First-principles data

hexagonal-diamond Ge in P63/mmc, +2% uniaxial strain along [11-20] / PET-OMAD-S (machine-learned potential) (remark: without LO-TO splitting) / highest zone-center phonon frequency: 280 cm-1; vs experimental value: unstrained Ge (4-layer polytype, P63/mmc): highest zone-centre phonon 299 cm⁻¹ (powder, Raman)
B4TaW in No. 187 / PET-OMat-S (machine-learned potential) (remark: without LO-TO splitting) / highest zone-center phonon frequency: 896 cm-1
Ta3SbS10 in Pmm2 / SevenNet-l3i5 (machine-learned potential) (remark: doubtful: it relaxed to a cell whose proportions differ from the given one's by over 8%; without LO-TO splitting) / highest zone-center phonon frequency: 384 cm-1
CdGe2MgO6 in No. 146 / PET-MAD-S 1.6 (machine-learned potential) (remark: without LO-TO splitting) / highest zone-center phonon frequency: 706 cm-1
BiNbO6Pb2 in No. 87 / SevenNet-l3i5 (machine-learned potential) (remark: without LO-TO splitting) / highest zone-center phonon frequency: 713 cm-1
BiN4Sc3 in No. 12 / PET-OMAD-S (machine-learned potential) (remark: without LO-TO splitting) / highest zone-center phonon frequency: 595 cm-1
NbP in I41md / PET-MAD-S 1.6+D3(BJ) (machine-learned potential) (remark: without LO-TO splitting) / highest zone-center phonon frequency: 372 cm-1; vs experimental value: highest zone-centre phonon 391 cm⁻¹ (single crystal, Raman at room temperature)
BN2Sb in No. 187 / rVV10 (remark: without LO-TO splitting) / highest zone-center phonon frequency: 788 cm-1
Al2GaN4Sc in No. 8, +2.4% isotropic strain within the (010) plane / DFT-PBE (remark: without LO-TO splitting) / highest zone-center phonon frequency: 672 cm-1
Cr2Ga in I4/mmm, on the lattice of Cr2Al / SevenNet-l3i5 (machine-learned potential) (remark: without LO-TO splitting) / highest zone-center phonon frequency: 311 cm-1
MgSiNi3 in Pm-3m / DFT-PBE (remark: without LO-TO splitting) / highest zone-center phonon frequency: 524 cm-1
PbSiSn2 in No. 11 / DFT (LDA) (remark: without LO-TO splitting) / highest zone-center phonon frequency: 337 cm-1
zincblende AsIn, uniaxially strained by -1% along [111] / DFT-PBEsol (remark: without LO-TO splitting) / highest zone-center phonon frequency: 212 cm-1; vs experimental value: unstrained AsIn (zinc blende, F-43m): highest zone-centre phonon 218.7 cm⁻¹ (300 K, micro-Raman backscattering)
L12 Cu3Pd in No. 221 / DFT (LDA) (remark: without LO-TO splitting) / highest zone-center phonon frequency: 265 cm-1
rocksalt AsY / SevenNet-l3i5 (machine-learned potential) (remark: without LO-TO splitting) / highest zone-center phonon frequency: 157 cm-1
Br2Ni in No. 166 / r2SCAN+rVV10 (remark: without LO-TO splitting) / highest zone-center phonon frequency: 223 cm-1
w-BN in No. 186, +1.5% isotropic strain within the (0001) plane / non-SCC DFTB (tight binding) (remark: without LO-TO splitting) / highest zone-center phonon frequency: 940 cm-1; vs experimental value: unstrained BN (hexagonal layered (h-BN), P63/mmc): highest zone-centre phonon 1365 cm⁻¹ (powder, Raman spectroscopy)
AlB2InP4 in No. 38, uniaxially strained by +2% along [001] / DFT-r2SCAN (remark: without LO-TO splitting) / highest zone-center phonon frequency: 660 cm-1
rocksalt NTi, +2.25% isotropic strain within the (001) plane / PET-OMAD-S (machine-learned potential) (remark: without LO-TO splitting) / highest zone-center phonon frequency: 554 cm-1
CuAu-ordered AsGa2P / RPBE (remark: without LO-TO splitting) / highest zone-center phonon frequency: 323 cm-1
MgCdSSe in Pmm2 / DFT-PBEsol (remark: without LO-TO splitting) / highest zone-center phonon frequency: 332 cm-1
Rb2PdC2 in P-3m1, +1.5% biaxial strain in the (0001) plane / AM05 (remark: without LO-TO splitting) / highest zone-center phonon frequency: 1814 cm-1; vs experimental value: unstrained Rb2PdC2 (P-3m1): highest zone-centre phonon 1842 cm⁻¹ (powder, Raman)
Al2AsSb in No. 160 / SevenNet-0 (machine-learned potential) (remark: without LO-TO splitting) / highest zone-center phonon frequency: 313 cm-1
PbSnTi2O6 in P4/mmm / SevenNet-0 (machine-learned potential) (remark: without LO-TO splitting) / highest zone-center phonon frequency: 738 cm-1